First-principles data

formula, space group, system, functional, remark, result, measured
H2V2O5, C2/m, -, PET-OMat-S (machine-learned potential), -, cell volume per atom 10.1 A^3/atom, -
potassium lithium cadmium selenide KLiCdSe2, C2/m, -, r2SCAN+rVV10, -, E_form -1.16 eV atom⁻¹, -
strontium tungsten oxide SrWO4, I4_1/amd, -, r2SCAN meta-GGA, -, incompressibility 69 GPa, "SrWO4 (scheelite, I41/a): bulk modulus = 63 GPa (powder, ADXRD in diamond-anvil cell)"
BeCd6S7, R3m, -, PET-OMat-S (machine-learned potential), -, cell volume per atom 24.5 A^3/atom, -
intermetallic CaMg6Lu, P-6m2, -, MACE-MPA-0 (machine-learned potential), -, incompressibility 36 GPa, -
SnGe2Si2, Imm2, "uniaxially strained by +4.5% along [100], zero transverse strain", DFT (PBEsol), -, DOS near E_F (about ±0.2 eV) 0.060 states/eV per atom; energy difference ΔE with respect to the unstrained lattice 17.84 meV/atom; longitudinal stress in uniaxial tension (+) or compression (−) 5.178 GPa, -
AlGaP2Te4Se4, P1, "ε_[100] = +1%, uniaxial", r2SCAN meta-GGA, -, electron effective mass 0.63 m₀, -
B2 CoFe, Pm-3m, -, mBEEF, doubtful: it includes the strain energy of another functional's geometry, E_form -0.27 eV atom⁻¹, -
magnesium lead tin sulfide MgPb2SnS4, C2/m, -, DFT (PBEsol), -, computed E_gap 0.27 eV, -
TiZr6Bi, P3, -, DFT (PBEsol), -, DOS near E_F (about ±0.4 eV) 1.392 states/eV per atom; relative energy vs. Pm-3 ordering -16.07 meV/atom, -
iron platinum aluminum carbide Fe2PtAlC, P4/mmm, -, MS-PBEl, doubtful: the cell isn't fully relaxed, E_form -0.08 eV atom⁻¹, -
PbMg5Se6, C2/m, -, r2SCAN meta-GGA, -, incompressibility 63 GPa, -